DFT results

orthorhombic GeS in Pnma
functional: PBE0
electronic contribution to the dielectric constant: 8.82
observed: electronic permittivity = 14.8 (along c)

gadolinium cuprate in I4/mmm
functional: r2SCAN+rVV10, with PBEsol+U's ε∞
total (electronic + ionic) dielectric constant: 19.3
observed: static permittivity = 13.5 (single crystal, in the basal plane, 300 K, infrared reflectance)

spinel cadmium indate
functional: HSE06
E_form: -1.51 eV atom⁻¹

Cs2HfF6 in P-3m1
functional: LDA
remark: the highest of several in any direction
longitudinal-optical (LO) phonon frequency at the Brillouin zone center: 545 1/cm